Crystal	Space group	System	Theory	Remark	Result	expt.
Ta11V4	P4_2/mnm, no. 136	(210) surface plane	r²SCAN	-	surface energy 2.90 J/m^2	-
AcMg9Ag2	I4_1/amd, no. 141	-	r²SCAN	-	formation energy per atom -0.16 eV per atom	-
Ga4GeAs2S	I-42m, no. 121	(101) surface plane	r²SCAN+rVV10	-	surface energy 0.93 J/m^2	-
PrHfSbO6	P312	-	r²SCAN	-	bulk elastic modulus 145 GPa	-
RhBO3	R-3c, no. 167	-	HSE	-	calculated smallest direct gap 3.23 eV; calculated E_g (with SOC) 3.13 eV	-
L12 HoAl3	-	(111) surface plane	r²SCAN	-	workfunction 4.17 eV	-
Hf2Ti2N3	C2/m, no. 12	(31-1) surface plane	BEEF-vdW, on RPBE's structures	-	ΔE_ads of H* (DFT, BEEF-vdW) -0.65 eV	-
Cd2Sn2AsP3	C2, no. 5	V_Cd (q = 0) center	r²SCAN+rVV10 with the RPA's correction	-	cadmium vacancy energy E_vac with the random-phase approximation (RPA) correction 2.77 eV	-
beta-mercury(II) sulfide	F-43m, no. 216	-	r²SCAN+rVV10	-	crystallographic density D_x 7.54 g/cm3; atomisation energy per atom 2.11 eV per atom; density of states at the Fermi energy 0.004 per eV per atom	density 7.712 g/cm³ (metacinnabar, X-ray), cohesive energy 95 kcal/mol (four-coordinate structure)
NaGaSi2O6	C2/c, no. 15	(110) surface plane	band alignment in G0W0 (on r²SCAN's bands)	-	G0W0 ionization potential of the most stable surface 9.93 eV; depth of the G0W0 conduction band minimum below the vacuum level at the most stable surface 1.94 eV	-
D88 Zr5Si3	-	Si_i center	r²SCAN	-	E_b of one added Si atom 0.63 eV; change in cell volume induced by one extra silicon atom 13.5 Å³; Si-induced change in net cell magnetic moment (one atom added) 0.00 μ_B	-
Hf4GaAlC2	P-6m2, no. 187	-	r²SCAN	-	average volume per atom 16.4 Å³/atom	-
Sr2ZnMoO6	I4/m, no. 87	(100) surface plane	r²SCAN	-	surface energy 0.94 J/m^2	-
spinel cadmium aluminum selenide	-	face: (1 0 0)	a search for surface states (r²SCAN+rVV10)	-	calculated portion of the bandgap spanned by surface states 1.33 eV; calculated band gap narrowing due to occupied surface states 0.46 eV; calculated extent of unoccupied surface states into the band gap 0.88 eV	-
hcp copper	P6_3/mmc, no. 194	-	r²SCAN+rVV10	-	net spin moment 0.00 μ_B/atom	-
Sr3Ga3TaSi2O14	P321	-	r²SCAN	-	crystallographic density D_x 5.11 g/cm3; energy above the convex hull of competing phases -19 meV/atom; atomisation energy per atom 6.01 eV per atom	density 5.12 g/cm³ (langasite type, single crystal, 298 K)
β-niobium hemicarbide	-	He_i center	r²SCAN	-	E_b of one added He atom -3.07 eV; change in cell volume induced by one extra helium atom 2.3 Å³; He-induced change in net cell magnetic moment (one atom added) 0.00 μ_B	-
Zn2Ga2O5	R3m, no. 160	Zn_i center	the study of a defect (r²SCAN, against HSE06's band edges)	-	energy of formation of the defect with the Fermi energy at the gap centre, in the growth limit that favours it 0.52 eV; energy to form the interstitial from its elemental reservoir at a mid-gap Fermi level 0.52 eV	-
SrCu4Al6	P-6m2, no. 187	-	r²SCAN	-	average volume per atom 16.0 Å³/atom	-
γ-molybdenum monocarbide	-	-	r²SCAN	-	average volume per atom 10.3 Å³/atom	-
LiZnGe	P-6m2	-	r²SCAN	-	crystallographic density D_x 4.99 g/cm3; energy above the convex hull of competing phases -7 meV/atom; atomisation energy per atom 2.58 eV per atom; density of states at the Fermi energy 0.16 per eV per atom	-
Th5C4F	C2/m, no. 12	(001) surface plane	r²SCAN	-	surface energy 0.84 J/m^2	-
alpha-GeTe	R3m	compare: structure	RPBE	-	RPBE equilibrium volume 29.73 Å³/atom; E_form (GGA-RPBE) -0.069 eV per atom	formation enthalpy -33.5 kJ/mol; GeTe (Fm-3m): volume 27.27 Å³/atom (diffraction)
strontium diarsenate (Sr2As2O7)	P-1, no. 2	-	r²SCAN	-	average volume per atom 14.8 Å³/atom	-
La4Bi2Te	I-42d, no. 122	-	r²SCAN+rVV10	-	formation energy per atom -1.26 eV per atom	-
Zr2TaC3	I4/mmm, no. 139	S_i center	r²SCAN	with one C atom pushed out of its site, with the framework broken	E_b of one added S atom -2.88 eV	-
Na3GeTe3	C2/c, no. 15	-	r²SCAN+rVV10	-	calculated energy gap 1.49 eV	-
SiO2	Ibam	N on O's site	the study of a defect (r²SCAN, against HSE06's band edges)	-	energy of formation of the defect with the Fermi energy at the gap centre, in the growth limit that favours it 2.33 eV	-
Hf3ZnN	Cmcm	-	r²SCAN	-	crystallographic density D_x 12.56 g/cm3; energy above the convex hull of competing phases -50 meV/atom; atomisation energy per atom 6.10 eV per atom; density of states at the Fermi energy 0.61 per eV per atom	-
InAlO2	R-3m	interstitial Ni	r²SCAN	-	change in cell volume induced by one extra nickel atom 18.2 Å³; Ni-induced change in net cell magnetic moment (one atom added) 0.00 μ_B	-
MnP-type palladium monosilicide	Pnma, no. 62	-	DFT-LDA	-	formation energy per atom -0.64 eV per atom	formation enthalpy -57.8 kJ/mol
K2Ta4O11	R-3c, no. 167	-	r²SCAN	-	shear modulus 52 GPa; Young modulus 142 GPa	-